First-principles data

1. Nb2Zn [I4/mmm]: PET-OMat-S (machine-learned potential) (remark: without LO-TO splitting) highest Γ-point phonon frequency 197 1/cm
2. CaMgAgAuGa [C2221]: GGA-PBEsol (remark: without LO-TO splitting) highest Γ-point phonon frequency 264 1/cm
3. Ag2Al2SSe3 [C2]: MACE-MPA-0 (machine-learned potential) (remark: without LO-TO splitting) highest Γ-point phonon frequency 386 1/cm
4. white tin (Sn), uniaxial strain ∥ [001]: +0.5%: r²SCAN (remark: without LO-TO splitting) highest Γ-point phonon frequency 127 1/cm; vs experiment: unstrained Sn (β-Sn, I41/amd): highest zone-centre phonon = 132.5 cm⁻¹ (Γ5 mode, neutron scattering)
5. MgCd2Zn2Se5 [I-4m2]: PET-MAD-S 1.6 (machine-learned potential) (remark: without LO-TO splitting) highest Γ-point phonon frequency 321 1/cm
6. BiSbO4 [I41/a], fixed BiVO4 cell: PET-MAD-S 1.6 (machine-learned potential) (remark: without LO-TO splitting) highest Γ-point phonon frequency 765 1/cm; vs experiment: unstrained BiSbO4 (C2/c): highest zone-centre phonon = 783 cm⁻¹ (powder, Raman)
7. Pd5Sn7 [I4mm], uniaxial strain ∥ [100]: -3%: GGA-PBEsol (remark: without LO-TO splitting) highest Γ-point phonon frequency 206 1/cm
8. AgSc2AsSe2 [I-4m2], uniaxial strain ∥ [100]: +3%: r²SCAN (remark: without LO-TO splitting) highest Γ-point phonon frequency 268 1/cm
9. EuY2O4I [P4/mmm]: r²SCAN (remark: without LO-TO splitting) highest Γ-point phonon frequency 536 1/cm
10. Ge2N2S [I4/mmm]: SG4 (remark: without LO-TO splitting) highest Γ-point phonon frequency 678 1/cm
11. Cu4ZrS4 [I-42m]: r2SCAN+D3(BJ) (remark: without LO-TO splitting) highest Γ-point phonon frequency 438 1/cm
12. ScYSe3 [P21/m], fixed ScBiSe3 cell: GGA-PBEsol (remark: without LO-TO splitting) highest Γ-point phonon frequency 288 1/cm